Calculated properties

Within DFT (r2SCAN), GaAl3PAs3 (Cm) (-0.5% biaxial strain in the (010) plane) (remark: without LO-TO splitting) is found to have a highest phonon wavenumber at q = 0 (without LO–TO splitting) of 423 cm⁻¹. Within DFT (PBEsol), Cs3RbAu2P2 (Pm) (biaxial ε∥ = -1.5%, (001) plane) (remark: without LO-TO splitting) is found to have a highest phonon wavenumber at q = 0 (without LO–TO splitting) of 307 cm⁻¹. Within PET-MAD-S 1.6 (machine-learned potential), zincblende BeS (biaxial ε∥ = +2%, (110) plane) (remark: without LO-TO splitting) is found to have a highest phonon wavenumber at q = 0 (without LO–TO splitting) of 558 cm⁻¹. Within DFT (r2SCAN), Ba2RuZnO6 (Fm-3m) (remark: not the ground state; without LO-TO splitting) is found to have a highest phonon wavenumber at q = 0 (without LO–TO splitting) of 715 cm⁻¹. Pb6S2SeTe3 (C2/m) was studied in PET-MAD-S 1.6 (machine-learned potential) (remark: without LO-TO splitting), where its highest phonon wavenumber at q = 0 (without LO–TO splitting) equals 157 cm⁻¹. Within rev-vdW-DF2, InS (R-3m) (biaxial ε∥ = -1%, (0001) plane) (remark: without LO-TO splitting) is found to have a highest phonon wavenumber at q = 0 (without LO–TO splitting) of 289 cm⁻¹. As measured, unstrained InS (Pnnm) has a highest zone-centre phonon of 317.6 cm⁻¹ (single crystal, 300 K, Raman scattering). Within DFT (r2SCAN), NaAg2ScCl6 (R3) (remark: without LO-TO splitting) is found to have a highest phonon wavenumber at q = 0 (without LO–TO splitting) of 284 cm⁻¹. Within DFT (PBEsol), BaCaMg (P4/nmm) (remark: without LO-TO splitting) is found to have a highest phonon wavenumber at q = 0 (without LO–TO splitting) of 187 cm⁻¹. MgY3N (Pm-3m) (biaxial ε∥ = -3%, (001) plane) was studied in PET-OMAD-S (machine-learned potential) (remark: without LO-TO splitting), where its highest phonon wavenumber at q = 0 (without LO–TO splitting) equals 423 cm⁻¹. MgRh2NiC (P4/mmm) (biaxial ε∥ = -1.6%, (110) plane) was studied in DFT (PBEsol) (remark: without LO-TO splitting), where its highest phonon wavenumber at q = 0 (without LO–TO splitting) equals 632 cm⁻¹. Mg2LiInS4 (I-42m) was studied in DFT (r2SCAN) (remark: without LO-TO splitting), where its highest phonon wavenumber at q = 0 (without LO–TO splitting) equals 365 cm⁻¹. Ga3AlAsSb3 (Cm) (at the lattice parameters of Ga3AlPSb3) was studied in DFT (r2SCAN) (remark: without LO-TO splitting), where its highest phonon wavenumber at q = 0 (without LO–TO splitting) equals 344 cm⁻¹.